Computed values

crystal  symmetry  case  method  result  experiment
ordered Hf0.25Zr0.25Ti0.5O2  Pm, #6  -  PBE  lattice constant a 5.352 Å; b lattice parameter 3.439 Å; lattice constant c 7.429 Å; theoretical density 6.160 g/cc; avg. NN distance rNN 1.981 Å; lattice angle β of the conventional cell 103.3 deg  -
RuNiAl3  I4mm, #107  -  PBE  lattice constant a 3.086 Å; lattice constant c 14.05 Å; theoretical density 5.972 g/cc; avg. NN distance rNN 2.533 Å  -
Cr2Nb2C3Si  P3m1, #156  under biaxial strain of -1% in the (0001) plane  LDA  lattice constant a 2.976 Å; lattice constant c 21.97 Å; theoretical density 6.977 g/cc; avg. NN distance rNN 2.123 Å; d_min(Si–first shell) 2.500 Å; maximum first-shell Si–neighbour separation r_max 3.206 Å  -
InGaO3  R3c, #161  under biaxial strain of -0.8% in the (0001) plane  PBEsol  lattice constant a 5.219 Å; lattice constant c 13.90 Å; theoretical density 7.066 g/cc; avg. NN distance rNN 1.971 Å; d_min(In–first shell) 2.106 Å; maximum first-shell In–neighbour separation r_max 2.244 Å  -
ordered Ti0.5Zr0.5S2  P-3m1, #164  under biaxial strain of -2.4% in the (0001) plane  r2SCAN+D3(BJ)  lattice constant a 3.463 Å; lattice constant c 23.22 Å; theoretical density 3.682 g/cc; avg. NN distance rNN 2.475 Å; d_min(Zr–first shell) 2.520 Å; maximum first-shell Zr–neighbour separation r_max 2.520 Å  -
Co2NiSi6  I4/mmm, #139  under biaxial strain of -0.8% in the (110) plane  PBE  lattice constant a 3.812 Å; lattice constant c 16.02 Å; theoretical density 4.924 g/cc; avg. NN distance rNN 2.314 Å; d_min(Co–first shell) 2.302 Å; maximum first-shell Co–neighbour separation r_max 2.335 Å  -
Sn4GeSi3  Pm  -1% uniaxial strain along [010]  PBE  lattice constant a 7.488 Å; b lattice parameter 4.246 Å; lattice constant c 7.540 Å; theoretical density 4.647 g/cc; avg. NN distance rNN 2.565 Å; d_min(Si–first shell) 2.442 Å  -
AlSc2N3  C2/m, #12  C2/m site ordering, fraction of unlike pairs = 50%  r2SCAN  lattice constant a 16.04 Å; b lattice parameter 3.089 Å; lattice constant c 5.384 Å; theoretical density 4.190 g/cc; avg. NN distance rNN 2.132 Å; lattice angle β of the conventional cell 109.2 deg  -
HfMn  P-6m2  -  PBE  lattice constant a 3.050 Å; lattice constant c 4.442 Å; theoretical density 10.83 g/cc; avg. NN distance rNN 2.835 Å  -
Ti2ZrS3Se3  P3m1  +4.5% uniaxial strain along [1-100]  rev-vdW-DF2  lattice constant a 3.645 Å; lattice constant c 17.44 Å; theoretical density 4.419 g/cc; avg. NN distance rNN 2.532 Å; d_min(Zr–first shell) 2.660 Å; maximum first-shell Zr–neighbour separation r_max 2.685 Å  -
ordered W0.375Mo0.625  C2, #5  under biaxial strain of -1.2% in the (001) plane  r2SCAN  lattice constant a 5.406 Å; b lattice parameter 17.65 Å; lattice constant c 2.769 Å; theoretical density 13.73 g/cc; avg. NN distance rNN 2.703 Å; d_min(W–first shell) 2.702 Å  -
Pt2ZnCoO4  P2/m, #10  -  PBEsol  lattice constant a 5.018 Å; b lattice parameter 2.827 Å; lattice constant c 6.237 Å; theoretical density 11.29 g/cc; avg. NN distance rNN 1.917 Å; lattice angle β of the conventional cell 105.9 deg  -
beta1-Cu3Al  -  -  PBE  lattice constant a 5.859 Å; theoretical density 7.187 g/cc; avg. NN distance rNN 2.537 Å  a = 5.84 Å (DO_3)
Na2SO4-V  -  under biaxial strain of +3% in the (001) plane  PBEsol  lattice constant a 6.055 Å; b lattice parameter 10.09 Å; lattice constant c 12.19 Å; theoretical density 2.534 g/cc; avg. NN distance rNN 1.731 Å; d_min(O–first shell) 1.497 Å  Na2SO4 (oF56, Fddd): a = 5.86 Å (on the paper's own axes); unstrained Na2SO4 (thenardite, Fddd): density 2.664 g/cm³ (298 K)
ordered W0.5Mo0.5Se2  P-6m2, #187  under biaxial strain of +2% in the (0001) plane  PBE+D3(BJ)  lattice constant a 3.345 Å; lattice constant c 12.66 Å; theoretical density 8.063 g/cc; avg. NN distance rNN 2.545 Å; d_min(Mo–first shell) 2.541 Å; maximum first-shell Mo–neighbour separation r_max 2.541 Å  -
MnSe  R-3m, #166  -  PBE  lattice constant a 3.820 Å; lattice constant c 9.308 Å; theoretical density 5.670 g/cc; avg. NN distance rNN 2.697 Å; d_min(Mn–first shell) 2.697 Å; maximum first-shell Mn–neighbour separation r_max 2.697 Å  MnSe (Fm-3m): density 5.45 g/cm³
Zn2SSe  P3m1  -1% biaxial strain in the (0001) plane  PBE  lattice constant a 3.906 Å; lattice constant c 19.50 Å; theoretical density 4.676 g/cc; avg. NN distance rNN 2.384 Å; d_min(Zn–first shell) 2.349 Å; maximum first-shell Zn–neighbour separation r_max 2.480 Å  -
ordered AlSe0.25S0.75  P3m1, #156  -  PBE+D3(BJ)  lattice constant a 3.592 Å; lattice constant c 15.92 Å; theoretical density 2.643 g/cc; avg. NN distance rNN 2.346 Å  -
SrAgBi  P63/mmc, #194  -  PBE  lattice constant a 4.938 Å; lattice constant c 8.797 Å; theoretical density 7.230 g/cc; avg. NN distance rNN 3.101 Å  a = 4.876, c = 8.48 Å
Sc4In2AlN7  R3m  +1.5% uniaxial strain along [0001]  PBE  lattice constant a 3.195 Å; lattice constant c 55.34 Å; theoretical density 5.443 g/cc; avg. NN distance rNN 2.243 Å; d_min(Al–first shell) 2.154 Å; maximum first-shell Al–neighbour separation r_max 2.173 Å  -
RhCo3Ni4Al8  P4/mmm, #123  -  LDA  lattice constant a 2.831 Å; lattice constant c 22.77 Å; theoretical density 6.646 g/cc; avg. NN distance rNN 2.446 Å; d_min(Ni–first shell) 2.451 Å; maximum first-shell Ni–neighbour separation r_max 2.831 Å  -
RuNbO4  Cmmm  +2.4% uniaxial strain along [100]  LDA  lattice constant a 6.599 Å; b lattice parameter 6.573 Å; lattice constant c 3.027 Å; theoretical density 6.526 g/cc; avg. NN distance rNN 1.989 Å; d_min(Ru–first shell) 1.984 Å  -
Ba2SnTiO6  P4/mmm, #123  under 8 GPa  PBE  lattice constant a 5.702 Å; lattice constant c 4.048 Å; theoretical density 6.779 g/cc; avg. NN distance rNN 2.160 Å  -
AuCuSn2  Pnnm  +2% uniaxial strain along [001]  PBE  lattice constant a 5.316 Å; b lattice parameter 7.320 Å; lattice constant c 4.480 Å; theoretical density 9.486 g/cc; avg. NN distance rNN 2.727 Å; d_min(Au–first shell) 2.658 Å  -
ZnCr2O4  I41/amd  -  PBEsol  lattice constant a 5.895 Å; lattice constant c 8.156 Å; theoretical density 5.469 g/cc; avg. NN distance rNN 1.961 Å; d_min(Cr–first shell) 1.979 Å; maximum first-shell Cr–neighbour separation r_max 1.983 Å  a = 5.889, c = 8.317 Å (6.9 K, synchrotron X-ray powder diffraction); ZnCr2O4 (Fd-3m): density 5290 kg/m³
Ru3NiCuAl3  Amm2, #38  under biaxial strain of -0.5% in the (001) plane  PBE  lattice constant a 3.000 Å; b lattice parameter 8.320 Å; lattice constant c 8.339 Å; theoretical density 8.079 g/cc; avg. NN distance rNN 2.546 Å; d_min(Ru–first shell) 2.558 Å  -
ordered GaP0.8As0.2  R3m, #160  [1-100] axis strained uniaxially by -0.8%  PBEsol  lattice constant a 3.856 Å; lattice constant c 47.53 Å; theoretical density 4.433 g/cc; avg. NN distance rNN 2.360 Å; d_min(Ga–first shell) 2.350 Å; maximum first-shell Ga–neighbour separation r_max 2.442 Å  -
VW  Cmmm, #65  -  PBE  lattice constant a 3.098 Å; b lattice parameter 4.451 Å; lattice constant c 4.292 Å; theoretical density 13.18 g/cc; avg. NN distance rNN 2.647 Å; shortest interatomic distance involving W 2.647 Å  -
Mg2TiGeO6  R3, #146  under biaxial strain of -1.6% in the (0001) plane  PBE  lattice constant a 4.982 Å; lattice constant c 14.06 Å; theoretical density 4.370 g/cc; avg. NN distance rNN 1.903 Å; d_min(Ge–first shell) 1.854 Å; maximum first-shell Ge–neighbour separation r_max 2.011 Å  -
BaZn2PAs  P4mm, #99  -  r2SCAN  lattice constant a 4.218 Å; lattice constant c 7.270 Å; theoretical density 4.800 g/cc; avg. NN distance rNN 2.609 Å  -
ordered Ge0.5Si0.5O2  I-4, #82  -  r2SCAN  lattice constant a 4.968 Å; lattice constant c 7.455 Å; theoretical density 2.973 g/cc; avg. NN distance rNN 1.641 Å; d_min(Si–first shell) 1.622 Å; maximum first-shell Si–neighbour separation r_max 1.622 Å  -
Al6PAs3Sb2  Cm  -  PBE  lattice constant a 17.98 Å; b lattice parameter 4.143 Å; lattice constant c 8.305 Å; theoretical density 3.646 g/cc; avg. NN distance rNN 2.489 Å; lattice angle β of the conventional cell 103.3 deg  -